Q: What does HSE06 give for BaPd2P2 in C2/m (at 3 GPa)?
A: The calculated band gap E_g is 0.00 eV.

Q: What does PBEsol give for GaInAs2 in #65?
A: The theoretical density is 6.867 g/cc, the average nearest-neighbour interatomic distance is 2.834 Å, the cell parameter a is 6.110 Å, the lattice constant b is 14.61 Å, the lattice parameter c is 3.624 Å and the mean radius of the first coordination shell around the arsenic site is 3.116 Å.

Q: What does r²SCAN+D3(BJ) give for C34H16 in #14 (-2.25% biaxial strain parallel to (001))?
A: The V/N is 8.9 A^3/atom.
Experiment gives unstrained C34H16 (P21/c) a volume of 9.23 Å³/atom (100 K, diffraction).

Task: estimate the SCAN result for Ti2LaBaS5 in #123 (remark: doubtful: it includes the strain energy of another functional's geometry).
Answer: ΔE_f -1.99 eV/atom